| Crystal | Symmetry | Case | Theory | Remark | Result | lab value |
|---|---|---|---|---|---|---|
| 8H-zinc monosulfide | P6₃mc, no. 186 | point defect Se_S (site 2 of 4), 1 out of 24 | DFT-PBE | - | calculated widest gap near the Fermi level 1.953 eV; calculated gap between filled and empty levels 1.953 eV | undoped ZnS (8H, P63mc): band gap 3.83 eV |
| monoclinic sodium nickel dioxide | - | - | optB88-vdW | doubtful: the average over energy may be far from the value at the Fermi level itself, and can even change the other way | spin polarisation near the Fermi level 93.27 % | - |
| WPtTe₄ | P2₁/m, no. 11 | - | r2SCAN+D3(BJ) | - | formation energy -0.18 eV per atom | - |
| CaCu₂O₃ | Pmmn, no. 59 | - | optB88-vdW | - | density of states within about 0.4 eV of the Fermi level 0.302 states/eV per atom | - |
| TiSnS₃Se | P3m1, no. 156 | point defect N_S (site 1 of 3), +1.6% (0001) epitaxial strain, dopant fraction 1/12 | PBE+D3(BJ) | - | substitution energy 2.80 eV | - |
| (112̄0) V₂MnCoSb₂ surface | R3m, no. 160 | slab thickness = 8.3 Å | DFT (LDA) | doubtful: it includes the strain energy of another functional's geometry | surface energy 2.18 J/m² | - |
| LaNi₄Pt | Cmmm, no. 65 | - | SevenNet-l3i5 (machine-learned potential) | - | energy of mixing from LaNi5 and LaPt5 in the P6/mmm structure -59.70 meV/atom | - |
| Sc2GaN3 | - | (10-10) film, about 8 Å thick ({211} on the underlying cubic axes) | GLLB-SC | - | calculated band gap 2.23 eV | - |
| antifluorite dilithium selenide | - | - | RPBE | - | volume 19.2 Å³ per atom | volume 18.05 Å³/atom (diffraction) |
| HfSSe | P3m1 | sheet, 3 layers | r2SCAN+rVV10 | - | electron affinity 5.13 eV | - |
| HfSnSSe₃ | P3m1, no. 156 | neutral point defect V_Se (site 2 of 3), periodic cell with 24 atoms | DFT-PBE | - | calculated widest gap near the Fermi level 0.433 eV; calculated gap between filled and empty levels 0.433 eV | - |
| (0001) hcp metallic silver surface | P6₃/mmc, no. 194 | slab thickness = 7.1 Å | DFT (LDA) | doubtful | density of states within about 0.2 eV of the Fermi level 0.301 states/eV per atom | - |
| palladous bromide (PdBr₂) | R3̄m, no. 166 | 2D form, 1-layer-thick film | LDA (VWN) | - | density of states within about 0.2 eV of the Fermi level 2.064 states/eV per atom | - |
| D019 YAl3 | P63/mmc | neutral Y vacancy, 24-atom cell | DFT (LDA) | - | density of states within about 0.4 eV of the Fermi level 0.430 states/eV per atom | - |
| ordered Hf₀.₇₅Ti₀.₂₅O₂ | I4̄2m, no. 121 | - | SCAN | - | calculated widest gap near the Fermi level 3.787 eV; calculated gap between filled and empty levels 3.787 eV | - |
| HfSnSi₂O₈ | I4̄m2, no. 119 | point defect Sb_Sn, 1 out of 4 | DFT-PBEsol | - | net spin moment of the cell 0.905 μB; largest spin moment on one atom 0.268 μB | - |
| tetragonal Pt₃Al | P4/mbm, no. 127 | point defect Pd_Pt (site 1 of 3), 1 out of 24 | LAK | doubtful: it includes the strain energy of another functional's geometry | substitution energy 0.23 eV | - |
| InGaP2 | P3m1 | (11-20) surface, 8.0 Å film | PBEsol+D3(BJ) | - | calculated smallest direct gap 1.856 eV | bulk Ga0.5In0.5P (alloy, F-43m): band gap 1.9 eV (298 K, direct, disordered, lattice-matched to GaAs, spectroscopic ellipsometry) |
| AlGaPAs | Pmc21 | (010) surface, 6.8 Å film | PBEsol+D3 | - | ionization energy 5.18 eV | - |
| InGaScAl₃N₆ | Cm, no. 8 | - | PET-OMat-S (machine-learned potential) | - | formation energy -1.04 eV per atom | - |
| (0001) beta-trisilicon tetranitride surface | - | slab thickness = 5.8 Å | RPBE | doubtful: it includes the strain energy of another functional's geometry | surface energy 2.54 J/m² | Si3N4 (phase not stated): mean surface energy 1.8 J/m² (clean powder) |
| alpha-trigermanium tetranitride | - | point defect In_Ge (site 2 of 2), 1 out of 12 | DFT-PBEsol | - | lattice constant a 8.314 Å; lattice constant c 6.006 Å; mean distance from the doped site to its 4 nearest neighbours 2.056 Å; change in volume per atom 3.083 % | - |
| calcium nitride chloride (Ca₂NCl) | R3̄m, no. 166 | (112̄0) facet, slab thickness = 7.2 Å | DFT-PBEsol | - | ionization energy 2.92 eV | - |
| ordered AlAs₀.₅P₀.₅ | Cm, no. 8 | - | PET-OMat-S (machine-learned potential) | - | longitudinal speed of sound in a polycrystal 6.631 km/s; transverse speed of sound in a polycrystal 3.786 km/s; elastic Debye temperature 446.0 K | - |